Compound & Space group & Case & Theory & Remark & Result & experimental value \\
\hline
rhombohedral InAl$_4$P$_5$ & R3m & - & PBE & - & compression modulus 77 GPa & - \\
B2NP & R3m & Pm order with 50% unlike pairs & PET-OMat-S (machine-learned potential) & - & energy per atom referenced to the R3m atomic arrangement 1.243 meV/atom & - \\
orthorhombic Ti$_3$MoSi$_3$Ge & Pmm2 & +1.2% isotropic strain within the (001) plane & PBEsol & - & cell parameter a 3.541 Å; b lattice parameter 4.475 Å; c lattice constant 7.422 Å; ρ$_{calc}$ 5.597 g/cm³; mean NN distance 2.551 Å; min. Ge–1NN distance 2.599 Å & - \\
TiTaVSi6 & P2 & -3% biaxial strain in the (001) plane & PBEsol & - & computed bandgap 0.0 eV & - \\
monoclinic Sn$_2$CGe & Pm & under an applied pressure of 6 GPa & PW91 & - & atomic volume 19 Å3/atom & - \\
rhombohedral Hf$_4$C$_3$N & R$\bar{3}$m & - & SevenNet-l3i5 (machine-learned potential) & - & E$_{form}$ -1.2 eV per atom & - \\
tetragonal HfSnSi$_2$O$_8$ & I$\bar{4}$m2 & - & PBE & - & computed smallest valence-to-conduction band gap at the same k-point 2.663 eV & - \\
rhombohedral Ti$_2$Mo$_2$C$_3$ & R3m & +2% isotropic strain within the (0001) plane & PET-OMat-S (machine-learned potential) & - & atomic volume 12 Å3/atom & - \\
monoclinic Na$_2$H$_2$OTe & Pm & - & PBEsol & - & atomic volume 19 Å3/atom & - \\
VSn2S3Se3 & P3m1 & -3.6% uniaxial strain along [1-100] & PBE+D3(BJ) & - & net magnetization 0.1 μB/atom & - \\
L12 MgAg$_3$ & - & +1.5% isotropic strain within the (001) plane & MACE-MPA-0 (machine-learned potential) & without LO-TO splitting & highest-frequency Γ mode without LO–TO splitting 196 cm⁻¹ & - \\
orthorhombic Sn & Imma & - & RPBE & - & atomic volume 30 Å3/atom & Sn (I41/amd): volume 27.06 Å³/atom (298 K, diffraction) \\
WC-type NbN & P$\bar{6}$m2 & [0001], [1$\bar{1}$00] shear strain component = +0.75% & PBEsol & - & density of states N(E) averaged over approximately E$_F$ ± 0.2 eV 0.119 states/eV per atom; E$_{strain}$ 0.444 meV/atom; τ 1.781 GPa & - \\
hexagonal WMoTe$_4$ & P$\bar{6}$m2 & - & GW (G0W0 from PBE) & - & computed bandgap 1.1 eV & - \\
HfZrS$_4$ & - & 2D sheet & LAK & - & electron affinity (EA) 5.1 eV & - \\
orthorhombic WMoS$_4$ & Pmma & - & rev-vdW-DF2 & - & direction-averaged hole mass m$_h$ (harmonic mean) 0.749 m_0 & - \\
hexagonal Y$_3$Fe$_8$Ga$_3$Sn & P6$_3$mc & - & PBE & - & net magnetization 0.9 μB/atom & - \\
trigonal In$_2$SeS & P3m1 & P3m1 ordered phase, 17% dissimilar pairs & HSE06@PBE & - & computed bandgap 1.1 eV & - \\
hexagonal WSSe & P$\bar{6}$m2 & -3% isotropic strain within the (0001) plane & GFN1-xTB (tight binding) & - & m$_e$* 0.50 m_0 & - \\
tetragonal Mn$_2$GaAl$_2$Pb & P4mm & - & PET-OMat-S (machine-learned potential) & - & G$_{VRH}$ 43.91 GPa; Young's modulus (Voigt–Reuss–Hill average) 110.8 GPa; elastic constant C$_{11}$ 125.6 GPa; elastic constant C$_{12}$ 66.05 GPa; elastic constant C$_{13}$ 34.06 GPa; elastic constant C$_{33}$ 176.6 GPa & - \\
trigonal Ti$_2$Pt$_3$S$_2$Se$_8$ & P$\bar{3}$m1 & cell parameters taken from Zr$_2$Pt$_3$S$_2$Se$_8$ & LDA & doubtful & density of states N(E) averaged over approximately E$_F$ ± 0.4 eV 0.355 states/eV per atom & - \\
V2O5 & P-1 & +3% biaxial strain in the (100) plane & LDA & - & computed bandgap 1.4 eV & unstrained V2O5 (Pmmn): band gap 2.1 eV \\
hexagonal Zr$_3$Pt & P6$_3$/mmc & - & PBE & - & density of states N(E) averaged over approximately E$_F$ ± 0.2 eV 1.069 states/eV per atom & - \\
BiSb3Se6 & - & sheet & HSE06 & doubtful: the cells may differ in a second way, such as a distortion that only some of them made, so their differences needn't come from the stated change & computed smallest valence-to-conduction band gap at the same k-point 1.851 eV & - \\